Calculated properties

Task: estimate the LDA result for a two-dimensional (2D) nanosheet of Ge4SSeTe2 (+1% biaxial strain in its plane).
Answer: mh* (harmonic average over directions) 0.119 m0, E_strained − E_unstrained 1.773 meV/atom and mean in-plane 2D stress (positive = tensile) 1.486 N/m

Task: estimate the GW (G₀W₀@PBE) result for stishovite (SiO2) [P42/mnm] (-1.5% uniaxial strain along [100]).
Answer: computed Eg 8.00 eV
In the lab, unstrained SiO2 (P42/mnm) shows an optical gap of 8.75 eV (single crystal, 290 K, optical absorption threshold).

Task: estimate the PET-OMat-S (machine-learned potential) result for Al6Ti2Ta [C222, #21].
Answer: minimum optical phonon frequency ω_min at the Γ point (imaginary modes negative) -89.51 1/cm

Q: What does GFN1-xTB (tight binding) give for SiGe [Pmna, #53]?
A: The cell volume per atom is 23.0 Å3/atom.

Task: estimate the r2SCAN result for CsLuTi2O6 [Amm2] (at 4.5 GPa).
Answer: cell parameter a 7.649 Å, unit cell dimension b 5.608 Å, unit-cell parameter c 5.700 Å, mass per unit volume 6.786 g/cc, mean distance to the closest neighbouring atom 2.007 Å and min. Cs–1NN distance 2.804 Å

Q: What does LDA give for LaAuH4 [Cmmm, #65] (at 4.5 GPa)?
A: The cell volume per atom is 11.1 Å3/atom.

Q: What does PET-OMat-S (machine-learned potential) give for Mg6As3Bi [R-3m, #166] (remark: without LO-TO splitting)?
A: The ω_max(Γ) is 316 1/cm.

Q: What does rigid-ion Morse (force field) give for TiZrBa2O6 [P4/mmm, #123] (+1% biaxial strain in the (100) plane)?
A: The E_strained − E_unstrained is 2.886 meV/atom and the half-trace of the in-plane stress tensor (compression negative) is 3.264 GPa.

Task: estimate the PBE0@PBE result for Zr3HfO8 [C2/m, #12] (-1.5% uniaxial strain along [010]).
Answer: computed Eg^dir 6.384 eV

Task: estimate the PBEsol result for sillimanite (Al2SiO5) [Pnma] (-0.8% biaxial strain in the (100) plane).
Answer: mh* (harmonic average over directions) 2.482 m0, E_strained − E_unstrained 1.420 meV/atom and half-trace of the in-plane stress tensor (compression negative) -2.528 GPa

Task: estimate the PBEsol result for TiHf3O8 [P-43m, #215].
Answer: minimum optical phonon frequency ω_min at the Γ point (imaginary modes negative) 102.0 1/cm, one-third of the trace of the high-frequency dielectric tensor 5.557, zero-frequency electronic refractive index (directional average) 2.357 and birefringence Δn (ne − no) 0.000

Q: What does HSE06@PBE give for potassium dichloroargentate [P-3m1, #164]?
A: The computed Eg is 4.15 eV.

Task: estimate the PBEsol result for 9R lithium (-1% uniaxial strain along [0001]).
Answer: density of states within about 0.2 eV of the Fermi energy 0.494 states/eV per atom and mean magnitude of the group velocity on the Fermi surface 7.645 10⁵ m/s

Task: estimate the r2SCAN+SOC result for PbMgCa2Ge2 [P-4m2, #115] (P-4m2 order with 100% unlike pairs).
Answer: density of states within about 0.4 eV of the Fermi energy 0.381 states/eV per atom

Task: estimate the GW (G₀W₀@PBE) result for Al2Se2ClBr [Pmm2] (-1.2% biaxial strain in the (001) plane).
Answer: computed Eg 2.31 eV

Q: What does PET-MAD-S 1.6 (machine-learned potential) give for Sc2GeSiO7 [Cm, #8] (+3% shear strain between [010] and [001])?
A: The E_strained − E_unstrained is 2.718 meV/atom and the shearing stress is 2.410 GPa.

Task: estimate the r2SCAN result for HgCdCs2Cl6 [Fm-3m, #225] (remark: doubtful).
Answer: mh* (harmonic average over directions) 0.595 m0

Task: estimate the LDA result for TaSbO5 [Pm, #6] (-0.8% biaxial strain in the (100) plane) (remark: doubtful).
Answer: mh* (harmonic average over directions) 1.832 m0

Task: estimate the SevenNet-l3i5 (machine-learned potential) result for Al3V3N8 [Pm] (+1.5% biaxial strain in the (100) plane, other dimensions held).
Answer: E_strained − E_unstrained 5.058 meV/atom and half-trace of the in-plane stress tensor (compression negative) 4.394 GPa

Task: estimate the PBEsol result for InBN2 [P3m1, #156].
Answer: cell volume per atom 10.4 Å3/atom

Task: estimate the PBEsol result for Cu2InAlO4 [C2/m] (-1% uniaxial strain along [100]).
Answer: average electron effective mass 0.54 m0

Q: What does PBEsol give for bcc molybdenum?
A: The mass per unit volume is 10.37 g/cc, the mean distance to the closest neighbouring atom is 2.713 Å, the cell parameter a is 3.132 Å and the average distance from the Mo site to its 8 nearest neighbors is 2.713 Å.
In experiments on it, the density is 10.22 g/cm³ (bcc, 293 K) and a = 3.15 Å.

Task: estimate the MACE-MPA-0 (machine-learned potential) result for a two-dimensional (2D) nanosheet of SnCdCl6.
Answer: minimum optical phonon frequency ω_min at the Γ point (imaginary modes negative) 46.22 1/cm

Q: What does r2SCAN+SOC give for B2 RuTa?
A: The density of states within about 0.2 eV of the Fermi energy is 1.451 states/eV per atom.